Computed values

## Ti3Au3C2 (P63/mmc)
r²SCAN results
E_form: -0.69 eV per atom

## Mg2HfS4 (Cmmm)
r²SCAN+rVV10 results
E_form: -1.74 eV per atom

## Hf2ZrIn2N2 (P63/mmc), spin polarization neglected
r²SCAN results
E_form: -1.11 eV per atom

## FeAl (Imma)
r²SCAN results
E_form: -0.24 eV per atom
experiment: FeAl (B2, Pm-3m): formation enthalpy = -50 kJ/mol

## TiNb15Co16Ge12Si4 (R3m)
r²SCAN results
E_form: -0.53 eV per atom

## ZnTi28N35 (I4/m)
r²SCAN results
E_form: -1.70 eV per atom

## SrBiO3 (R-3)
r²SCAN results
E_form: -1.97 eV per atom

## AgCu2O4 (P21/c)
r²SCAN results
E_form: -0.43 eV per atom

## In2(CN2)3 (P63/mcm)
r²SCAN+rVV10 results
E_form: 0.00 eV per atom

## GaAlAs2 (Pca21)
r²SCAN+rVV10 results
E_form: -0.52 eV per atom

## ThCo2Si2 (I4/mmm)
r²SCAN results
E_form: -0.74 eV per atom

## TaRe4C3 (P-6m2)
r²SCAN results
E_form: -0.14 eV per atom

## CsAg2VSeS3 (Ama2)
r²SCAN+rVV10 results
E_form: -0.80 eV per atom

## MgZnS2 (I-42d)
r²SCAN results
E_form: -1.30 eV per atom

## Ti6ZnSb (Pm-3)
r²SCAN+rVV10 results
E_form: -0.27 eV per atom

## Zn2Sn5P8 (P-42m)
r²SCAN results
E_form: -0.13 eV per atom

## Na2CdSnTe4 (I-4)
r²SCAN+rVV10 results
E_form: -0.61 eV per atom

## AgAu3Sc4O8 (Pmma)
HSE06 results
E_form: -2.35 eV per atom

## TiW2N3 (R32)
r²SCAN results
E_form: -0.91 eV per atom

## Zr3TaBN3 (Cmcm)
r²SCAN results
E_form: -1.66 eV per atom

## CaNi8Zn11Ge4 (Imm2)
r²SCAN+rVV10 results
E_form: -0.22 eV per atom

## LuNi (Pm-3m)
r²SCAN results
E_form: -0.42 eV per atom
experiment: LuNi (Pnma): formation enthalpy = -94.59 kJ/mol (powder, high-temperature direct synthesis calorimetry)

## Na4CuAgBi2 (C2/m)
r²SCAN+rVV10 results
E_form: -0.30 eV per atom

## YNi2Zn3 (P6/mmm)
PBEsol results
E_form: -0.41 eV per atom